Formula	Symmetry	Case	experiment	Method	Remark	Calculated band gap [eV]
YK2BiSeS3	Pm	on the lattice of YTl2BiSeS3	-	M11	-	7.15
BiAuNaCs	Ama2	-	-	HSE06 hybrid DFT	-	0.84
ScRbTe2	R-3m	uniaxial strain ε = -1% along [1-100]	-	HSE06 hybrid DFT	-	1.58
K2CrO2	P-3m1	-	-	HSE06 hybrid DFT	-	0.00
Au3V	Pm-3m	-	-	r2SCAN meta-GGA	-	0.00
GaZnZr	F-43m	using the ZrCuGa cell parameters	-	HSE06 hybrid DFT	-	0.00
pyrite-type GeO2	-	-	GeO2 (rutile, P42/mnm): band gap = 4.68 eV	HSE06 hybrid DFT	-	3.18
PtHfSr2O6	C2/m	+3% (001) biaxial strain, out-of-plane dimension fixed	-	HSE06 hybrid DFT	-	3.23
AuPdO2	R-3m	-	-	HSE12	-	0.00
Ir2Ru	P-3m1	-	-	LDA (VWN)	-	0.00
Ba2RhVO6	Fm-3m	-	-	HSE06 hybrid DFT	-	1.71
CdPb3S4	Pmmm	-	-	evGW@r2SCAN	-	0.73
NiIrBa2O6	Fm-3m	+3% (001) biaxial strain, out-of-plane dimension fixed	-	DFT-LDA	-	0.00
r-BN	R3m	-	optical gap = 5.95 eV (3-layer polytype, 8 K, micro-photoluminescence)	HSE06 hybrid DFT	-	5.39
AlSc2N3	I4/mmm	uniaxial strain ε = +0.75% along [001]	-	GW (G0W0@r2SCAN)	-	1.41
In4AsBi3	P-43m	-	-	r2SCAN+D3(BJ)+SOC	-	0.00
Ti2AgPdGa2	P-6m2	-	-	vdW-DF3-opt1	-	0.00
CdBe4S2Se3	Imm2	+1.5% uniaxial strain along [010]	-	HSE06 hybrid DFT	-	3.10
Ga5P4Sb	R3m	at 6 GPa	-	vdW-DF-C09	doubtful: the gap is so narrow that the bands may be crossed or inverted	0.04
Au2ScHgSi2	Amm2	-	-	HSE03	-	0.00
Al2CO	I-42d	-	-	HSE06 hybrid DFT	-	2.83
NaScTe2	P-421m	using the ScAgTe2 cell parameters	unstrained NaScTe2 (R-3m): band gap = 1.2 eV (powder, optical absorption)	r2SCAN meta-GGA	-	0.87
Hf2BiNaO6	Imm2	uniaxial strain ε = +2% along [001]	-	GW (G0W0@r2SCAN)	-	4.49
MgBaO2	Pmma	-	-	B1WC	-	0.78
ZnHgMgSe3	Cm	-	-	HSE06 hybrid DFT	-	1.74
MgAuCa2	P4/mmm	-	-	OFR2	-	0.00
Ta2SrBa3O9	P-3m1	+1% (0001) biaxial strain	-	HSE12s	-	5.09
RbFr2H3	I4/mmm	-	-	PBEsol+SOC	-	1.91
Mo3WC4	P-6m2	-	-	HSE06 hybrid DFT	-	0.00
MgBi4O8	P-1	-	-	HSE06 hybrid DFT	-	1.98
monoclinic Mo2HfO8	C2/c	-1% (001) biaxial strain	-	optB86b-vdW	-	3.01
SnO2	Pbca	-	SnO2 (phase not stated): band gap = 3.6 eV (macroscopic bulk)	N12	-	1.05